1. CoPtIr2Ge2Si6 (space group Pm, #6): vdW-DF (remark: doubtful: it includes the strain energy of another functional's geometry) ΔE_f -0.17 eV per atom
2. TiRhAs (space group P-62m, #189): DFT-PBEsol ΔE_f -0.90 eV per atom
3. PdRhSe3 (space group R-3, #148): r²SCAN+SOC (remark: doubtful: it includes the strain energy of another functional's geometry) ΔE_f -0.38 eV per atom
4. Hf2Zr2CN (space group Cmmm): r²SCAN+SOC (remark: doubtful: it includes the strain energy of another functional's geometry) ΔE_f -1.07 eV per atom
5. Hf3ZrBi2As2 (space group P3m1): DFT-HSE06 (remark: doubtful: it includes the strain energy of another functional's geometry) ΔE_f -0.82 eV per atom
6. Ba2FeBiO6 (space group Fm-3m, #225): DFT-HSE06 (remark: not the ground state; doubtful: it includes the strain energy of another functional's geometry) ΔE_f -1.83 eV per atom
7. ordered TaSi1.5Ge0.5 (space group Amm2, #38): DFT-r2SCAN ΔE_f -0.30 eV per atom
8. CoTeI (space group Pmmn, #59), freestanding sheet, 1L: r²SCAN+rVV10 ΔE_f -0.22 eV per atom
9. La3ScLu4S12 (space group Pm, #6): DFT-r2SCAN ΔE_f -2.37 eV per atom
10. Hf2TaS4Se2 (space group C2/m), sheet, 1 layer: DFT (LDA) (remark: doubtful: it includes the strain energy of another functional's geometry) ΔE_f -1.37 eV per atom
11. BiVO4 (space group Pbcn, #60): SCAN (remark: doubtful: it includes the strain energy of another functional's geometry) ΔE_f -2.10 eV per atom
12. Hf3Fe2In (space group P4/mmm, #123): r²SCAN+rVV10 ΔE_f -0.14 eV per atom
13. ordered Ba3Mo1.5W0.5O9 (space group R3, #146): DFT-HSE06 ΔE_f -2.65 eV per atom
14. RbCaBrI2 (space group P21/m, #11): MACE-MPA-0 (machine-learned potential) ΔE_f -1.85 eV per atom
15. PuGa2 (space group Fd-3m, #227): DFT (LDA) (remark: doubtful: it includes the strain energy of another functional's geometry) ΔE_f -0.46 eV per atom [experimental value: PuGa2 (P6/mmm): formation enthalpy = -189.9 kJ/mol (solution calorimetry)]
16. K2LiAgTiS4 (space group P1): DFT-r2SCAN ΔE_f -1.25 eV per atom
17. Nb2CrRu3 (space group R-3m): DFT-r2SCAN (remark: doubtful: it includes the strain energy of another functional's geometry) ΔE_f -0.08 eV per atom
18. TiPt (space group Pnma, #62): TM (remark: doubtful: it includes the strain energy of another functional's geometry) ΔE_f -0.87 eV per atom
19. Ta2V2CN3 (space group P3m1): DFT-PBEsol ΔE_f -0.64 eV per atom
20. ordered TiTa0.25Nb0.75Ru2 (space group R-3m, #166): DFT-r2SCAN ΔE_f -0.56 eV per atom
21. Ba2AlGa3Se8 (space group Pm): DFT-PBEsol ΔE_f -1.13 eV per atom
22. CuC3NH4I (space group P-1, #2), freestanding sheet, 1L: DFT (LDA) (remark: doubtful: it includes the strain energy of another functional's geometry) ΔE_f -0.19 eV per atom
23. Zr3TaPt2Ge4 (space group Cm): vdW-DF3-opt2 ΔE_f -0.73 eV per atom
24. Bi3Sb3Se4S2Te3 (space group P1, #1): PET-OMat-S+D3(BJ) (machine-learned potential) ΔE_f -0.26 eV per atom
25. Ni5AgIn9 (space group P31m, #157): WC (remark: doubtful: it includes the strain energy of another functional's geometry) ΔE_f -0.09 eV per atom
26. MgLaPd2Ge2 (space group P-3m1, #164): DFT-HSE06 (remark: doubtful: it includes the strain energy of another functional's geometry) ΔE_f -0.91 eV per atom
27. TaIr (space group Pmma, #51): DFT-r2SCAN ΔE_f -0.64 eV per atom
28. CoPS (space group Pmn21): MACE-MPA-0 (machine-learned potential) ΔE_f -0.56 eV per atom
29. K2SCl6 (space group C2/m, #12): DFT-PBEsol ΔE_f -1.07 eV per atom
30. ordered MnAlSi0.5Ge0.5 (space group Imma, #74): DFT-r2SCAN (remark: doubtful: it includes the strain energy of another functional's geometry) ΔE_f -0.22 eV per atom
31. monoclinic Cu2GeS3 (space group Cc, #9): DFT-r2SCAN ΔE_f -0.42 eV per atom [experimental value: formation enthalpy = -0.39 eV/atom (298 K, EMF)]
32. CaAl2Si2-type BaMg2As2 (space group P-3m1): DFT-PBEsol ΔE_f -0.95 eV per atom